Computed values

Nb$_5$Ge$_3$ (space group #140); DFT (PBEsol); formation energy: -0.55 eV per atom
D0a NbNi$_3$; PET-OMATPES (a learned potential that was trained on r2SCAN), at its own relaxed structure and not DFT's; formation energy: -0.25 eV per atom [expt.: formation enthalpy = -127.2 kJ/mol (powder, calorimetry)]
Na2ZnGe2S6 (space group Cc); HSE06+D3; formation energy: -0.84 eV per atom
scheelite zirconium germanate; DFT (PBEsol); formation energy: -2.64 eV per atom
ilmenite nickel titanate (space group #148); revPBE; formation energy: -1.94 eV per atom [expt.: formation enthalpy = -1202.4 kJ/mol (298 K)]
half-Heusler TiPtSn (space group #216); DFT (LDA); formation energy: -0.86 eV per atom
yellow-phase CsSnI3 (space group Pnma); B3LYP; formation energy: -1.07 eV per atom
Th3P4-type La$_3$S$_4$; DFT (PBE); formation energy: -2.17 eV per atom [expt.: formation enthalpy = -401 kcal/mol, or -2.48 eV/atom (298 K)]
CaIrO3 (space group Cmcm); r2SCAN+D3; formation energy: -1.94 eV per atom
K$_3$Cr$_2$P$_3$S$_{12}$ (space group #14); optB88-vdW (remark: it relaxed far from the starting structure); formation energy: -0.77 eV per atom
type-I clathrate Ba$_4$Cu$_3$Ge$_{20}$; BEEF-vdW; formation energy: -0.27 eV per atom
A15 Nb3Sn (space group Pm-3n); rVV10; formation energy: -0.13 eV per atom [expt.: NbSn0.3333 (alloy, Pm-3n): formation enthalpy = -21.59 kJ/mol, or -0.1678 eV/atom (298 K, Knudsen effusion mass spectrometry at high temperature)]
D023 hafnium trialuminide; hybrid DFT (HSE06); formation energy: -0.45 eV per atom [expt.: formation enthalpy = -148 kJ/mol (powder, 300 K, high-temperature direct drop calorimetry)]
MnBr2 (space group P-3m1); revTPSS (remark: it relaxed far from the starting structure); formation energy: -0.86 eV per atom [expt.: formation enthalpy = -92 kcal/mol, or -1.33 eV/atom (298 K, from Mn(s) and liquid Br2, evaluated from literature data)]
KBOC (space group #160); DFT (r2SCAN); formation energy: -2.55 eV per atom
neodymium orthoferrite (space group #62); DFT (PBEsol); formation energy: -2.40 eV per atom [expt.: formation enthalpy = -1358 kJ/mol (298.15 K, solid-state electrochemical cells and DSC)]
ferroelectric lithium niobate; DFT (LDA); formation energy: -2.88 eV per atom [expt.: formation enthalpy = -1365.2 kJ/mol (hexagonal, 298 K)]
HfAu$_3$ (space group #59); DFT (r2SCAN); formation energy: -0.51 eV per atom
Pd3P2S8 (space group P-3m1); optB88-vdW; formation energy: -0.32 eV per atom
Bi$_2$I$_4$O$_{13}$ (space group #19); HSE06+D3; formation energy: -0.54 eV per atom
chalcopyrite AgFeSe$_2$; DFT (PBEsol); formation energy: -0.10 eV per atom
EuAuSb (space group #194); HSE06+D3; formation energy: -1.00 eV per atom
1T-tin disulfide; vdW-DF-cx; formation energy: -0.45 eV per atom [expt.: formation enthalpy = -153.6 kJ/mol, or -0.5307 eV/atom (hexagonal, 298.15 K)]
L12 CrPt3 (space group Pm-3m); revPBE+D3; formation energy: -0.24 eV per atom